{"compound": "hexagonal PbHgSeTe", "space_group": "P6_3mc, No. 186", "method": "PET-OMAD-S+D3(BJ) (machine-learned potential)", "remark": "without LO-TO splitting", "top zone-centre optical mode [cm^-1]": 165}
{"compound": "4H-Ge", "system": "ε_biax = +1.2% in the (0001) plane", "method": "PET-OMat-S (machine-learned potential)", "remark": "without LO-TO splitting", "top zone-centre optical mode [cm^-1]": 272, "experimental value": "unstrained Ge (diamond cubic, Fd-3m): highest zone-centre phonon 300.5 cm⁻¹ (300 K, micro-Raman spectroscopy)"}
{"compound": "orthorhombic HfNbTi2O8", "space_group": "Pmmm, No. 47", "method": "MACE-MPA-0 (machine-learned potential)", "remark": "without LO-TO splitting", "top zone-centre optical mode [cm^-1]": 740}
{"compound": "Co2FeCd", "space_group": "P4/mmm", "method": "MACE-MPA-0 (machine-learned potential)", "remark": "without LO-TO splitting", "top zone-centre optical mode [cm^-1]": 218}
{"compound": "tetragonal Pb2ZrNbO6", "space_group": "P4/mmm, No. 123", "method": "MACE-MPA-0 (machine-learned potential)", "remark": "without LO-TO splitting", "top zone-centre optical mode [cm^-1]": 615}
{"compound": "Li2TaSbO6", "space_group": "R-3", "method": "MACE-MPA-0+D3(BJ) (machine-learned potential)", "remark": "without LO-TO splitting", "top zone-centre optical mode [cm^-1]": 832}
{"compound": "tetragonal PtOS", "space_group": "P4/nmm, No. 129", "system": "with the lattice vectors of ZrOS", "method": "PET-OMat-S (machine-learned potential)", "remark": "without LO-TO splitting", "top zone-centre optical mode [cm^-1]": 355}
{"compound": "trigonal CaGaAl2As", "space_group": "P3m1, No. 156", "method": "PET-OMAD-S (machine-learned potential)", "remark": "without LO-TO splitting", "top zone-centre optical mode [cm^-1]": 317}
{"compound": "tetragonal TlSe", "method": "PET-OMAD-S (machine-learned potential)", "remark": "without LO-TO splitting", "top zone-centre optical mode [cm^-1]": 190}
{"compound": "monoclinic SnSiGe", "space_group": "Cm, No. 8", "system": "ε_biax = +1.6% in the (100) plane", "method": "DFT-PBE", "remark": "without LO-TO splitting", "top zone-centre optical mode [cm^-1]": 368}
{"compound": "trigonal BiAuPdSn", "space_group": "P3m1, No. 156", "method": "DFT-PBEsol", "remark": "without LO-TO splitting", "top zone-centre optical mode [cm^-1]": 177}
{"compound": "cubic Laves phase ZrIr2", "method": "DFT-PBE", "remark": "without LO-TO splitting", "top zone-centre optical mode [cm^-1]": 248}
{"compound": "hcp Fe", "space_group": "P6_3/mmc, No. 194", "method": "SevenNet-0 (machine-learned potential)", "remark": "without LO-TO splitting", "top zone-centre optical mode [cm^-1]": 217}
{"compound": "orthorhombic PAsO4", "space_group": "Pnma, No. 62", "system": "ε_biax = -1.6% in the (001) plane", "method": "PBE+D3(BJ)", "remark": "without LO-TO splitting", "top zone-centre optical mode [cm^-1]": 1209}
{"compound": "rock-salt LaTe", "space_group": "Fm-3m", "method": "DFT-PBEsol", "remark": "without LO-TO splitting", "top zone-centre optical mode [cm^-1]": 156}
{"compound": "LiCuCl2", "space_group": "Pmn21", "method": "PET-OMAD-S (machine-learned potential)", "remark": "without LO-TO splitting", "top zone-centre optical mode [cm^-1]": 367}
{"compound": "wurtzite InSb", "system": "-1.5% [1-100] uniaxial strain", "method": "DFT-PBEsol", "remark": "doubtful: differences from other cells or methods may come from unequal k-meshes, smearings or other settings; without LO-TO splitting", "top zone-centre optical mode [cm^-1]": 177, "experimental value": "unstrained InSb (zincblende, F-43m): highest zone-centre phonon 179.6 cm⁻¹ (300 K, polarized micro-Raman)"}
{"compound": "ZrIrCo5Ge6", "space_group": "Cmm2", "method": "PET-OMat-S (machine-learned potential)", "remark": "without LO-TO splitting", "top zone-centre optical mode [cm^-1]": 342}
{"compound": "monoclinic CdSbS2Br", "space_group": "C2/m, No. 12", "system": "+1.5% [100] uniaxial strain", "method": "DFT-r2SCAN", "remark": "without LO-TO splitting", "top zone-centre optical mode [cm^-1]": 327}
{"compound": "1T-SnSe2", "space_group": "P-3m1", "method": "DFT (LDA)", "remark": "without LO-TO splitting", "top zone-centre optical mode [cm^-1]": 242}
{"compound": "Ba2ZrSnO6", "space_group": "Fm-3m", "method": "DFT-PBEsol", "remark": "without LO-TO splitting", "top zone-centre optical mode [cm^-1]": 767}
{"compound": "orthorhombic PbSiCSn", "space_group": "Pmm2, No. 25", "method": "PET-OMat-S (machine-learned potential)", "remark": "without LO-TO splitting", "top zone-centre optical mode [cm^-1]": 847}
{"compound": "orthorhombic HfTi2N3", "space_group": "Immm, No. 71", "method": "PET-OMat-S (machine-learned potential)", "remark": "without LO-TO splitting", "top zone-centre optical mode [cm^-1]": 569}
{"compound": "SnS2", "system": "two-dimensional crystal, +2% uniaxial strain along the shortest lattice vector", "method": "r²SCAN+D3(BJ)", "remark": "without LO-TO splitting", "top zone-centre optical mode [cm^-1]": 358}
{"compound": "MgSnN2", "space_group": "R3m", "method": "PBE+D3", "remark": "without LO-TO splitting", "top zone-centre optical mode [cm^-1]": 639}
{"compound": "B2 NiSi", "method": "SCAN", "remark": "without LO-TO splitting", "top zone-centre optical mode [cm^-1]": 174, "experimental value": "NiSi (Pnma): highest zone-centre phonon 398 cm⁻¹ (film, Raman scattering at room temperature)"}
{"compound": "rhombohedral ordered NiS0.5Se0.5", "space_group": "R-3m, No. 166", "method": "MACE-MPA-0 (machine-learned potential)", "remark": "without LO-TO splitting", "top zone-centre optical mode [cm^-1]": 210}
{"compound": "cubic BaSrHfTiO6", "space_group": "F-43m, No. 216", "method": "MACE-MPA-0 (machine-learned potential)", "remark": "without LO-TO splitting", "top zone-centre optical mode [cm^-1]": 780}
{"compound": "In5AlP6", "space_group": "P-4m2", "method": "PET-OMAD-S (machine-learned potential)", "remark": "without LO-TO splitting", "top zone-centre optical mode [cm^-1]": 407}
{"compound": "2H-CuAlO2", "space_group": "P6_3/mmc, No. 194", "system": "ε = -4.5% along [0001], all other strain components zero", "method": "CHGNet 0.3.0 (machine-learned potential)", "remark": "without LO-TO splitting", "top zone-centre optical mode [cm^-1]": 812, "experimental value": "unstrained CuAlO2 (delafossite, R-3m): highest zone-centre phonon 767 cm⁻¹ (powder, Raman spectroscopy)"}
{"compound": "cubic double perovskite Ba2YNbO6", "system": "+0.75% [111] uniaxial strain", "method": "DFT-PBE", "remark": "without LO-TO splitting", "top zone-centre optical mode [cm^-1]": 772, "experimental value": "unstrained Ba2YNbO6 (Fm-3m): highest zone-centre phonon 806 cm⁻¹ (powder, Raman)"}
{"compound": "rhombohedral ordered AlP0.5Sb0.5", "space_group": "R3m, No. 160", "system": "ε_biax = -2% in the (0001) plane", "method": "DFT-PBE", "remark": "without LO-TO splitting", "top zone-centre optical mode [cm^-1]": 416}